Computed values

When Sc2Ni2Sn (space group Cmmm) is calculated with HSE06, the mean atomic volume is 17.3 A^3/atom. Experimentally, Sc2Ni2Sn (P4/mbm) has a volume of 17.00 Å³/atom (diffraction). We ran PBEsol on Al2AsGa2N3 (space group Cmm2) (remark: without LO-TO splitting) and found that its ω_max(Γ) is 571 cm^-1. We ran N12 on Cd2HgTe4Zn (space group Pmm2) and found that its speed of sound (shear waves, polycrystal) is 1.616 km s⁻¹ and its Debye temperature derived from elastic moduli is 167.8 K. When AlAsInP (space group P3m1) (uniaxially strained by -3% along [1-100]) is calculated with r²SCAN, the a-axis lattice constant is 4.005 angstrom, the c-axis lattice parameter is 6.740 angstrom, the ρ_calc is 4.304 g/cm^3, the ⟨d_NN⟩ is 2.423 angstrom, the distance from aluminum to the closest atom in its first coordination shell is 2.364 angstrom and the longest Al–neighbour distance in the first coordination sphere is 2.479 angstrom. We ran r²SCAN+rVV10 on In3GaAsP3 (space group R3m) and found that its mean atomic volume is 24.8 A^3/atom. We ran r²SCAN on AlGaGe2Nb5Ta3 (space group P1) and found that its ρ_calc is 10.19 g/cm^3, its ⟨d_NN⟩ is 2.652 angstrom, its a-axis lattice constant is 5.174 angstrom, its lattice parameter b is 6.274 angstrom, its c-axis lattice parameter is 6.274 angstrom and its avg. distance from Ta to its 15 NNs is 3.074 angstrom. When Ca3SnTe4 (space group I-42m) is calculated with B1WC, the theoretical VBM–CBM gap is 1.82 eV. When GaRhV6 (space group Pm-3) is calculated with r²SCAN, the e-ph coupling constant is 0.758 and the average distance an electron travels between collisions at 300 K is 1.642 nm. When Al3AsSb2 (space group I-4m2) (uniaxially strained by -1.5% along [001]) is calculated with PBEsol, the mean atomic volume is 27.0 A^3/atom. When Cu2NbPt (space group P4/mmm) (using the NbRu2Pt cell parameters) is calculated with r²SCAN, the basal-plane ρλ is 6.255 10⁻¹⁶ Ω m² and the bulk resistivity × MFP, c direction is 9.258 10⁻¹⁶ Ω m². When CdN6 (space group C2) (at p = 10 GPa) is calculated with PBEsol, the mean atomic volume is 10.8 A^3/atom. When AuCo3FeTi (space group R3m) is calculated with EAM (force field), the mean atomic volume is 13.2 A^3/atom. We ran r²SCAN on MgS2Se2Zn3 (space group R3m) and found that its lowest optical phonon frequency at Γ (imaginary shown as negative) is -93.02 cm^-1. When AlInNi2Pt2Ti2 (space group P-4m2) (uniaxially strained by +0.5% along [001]) is calculated with OFR2, the mean atomic volume is 14.5 A^3/atom. We ran SevenNet-l3i5 (machine-learned potential) on B2NbSc (space group Amm2) and found that its ΔH_f is -0.61 eV/atom. We ran HSE06 on La2RbSe4Tl (space group P-6m2) and found that its theoretical VBM–CBM gap is 2.67 eV.